Calculated properties

r²SCAN0 predicts that cubic CsSnCl3 (on the r2SCAN+rVV10 structure) has a calculated E_gap of 1.75 eV. Experimentally, it has a band gap of 2.83 eV (cubic perovskite, powder, 300 K, UV-visible diffuse reflectance).
HSE06 with spin-orbit coupling predicts that As1 K1 Se2 (Cc) (on the r2SCAN+rVV10 structure) has a calculated minimum vertical gap between the valence and conduction bands of 2.33 eV.